VOCl [C2/m] / r2SCAN+D3(BJ) / maximum atom-resolved spin moment 1.627 μB [measured: VOCl (Pmmn): ordered moment 1.3 μB (for V, roughly, at 2 K, by neutron diffraction, on a powder)]
SC16 GaAs / PBEsol+D3(BJ) / volume 20.3 A^3/atom [measured: GaAs (F-43m): volume 22.59 Å³/atom (diffraction)]
Ba₂ScO₃F [P4/nmm] / HSEsol / volume 16.2 A^3/atom
Ge₅SnS₅Te [P3m1] / HSE (remark: doubtful: it relaxed to a cell whose proportions differ from the given one's by over 8%) / frequency of the lowest Γ-point optical mode (negative values denote imaginary frequencies) -51.35 cm-1
MgZr₂Ga [P4/mmm] / r²SCAN / lattice parameter along the a axis 4.354 Å / lattice parameter c 4.211 Å / ρ 5.752 g/cm³ / mean nearest-neighbour distance 3.028 Å
CdGa₂O₄ [Imma] / HISS / volume 11.1 A^3/atom
tetragonal BaO₂ [I4/mmm], +3.6% shear deformation between [001] and [110] / LMBJ / calculated band gap E_g 4.21 eV
AlBNP [Pmm2], -1% (010) biaxial strain / GGA-PBEsol / volume 11.0 A^3/atom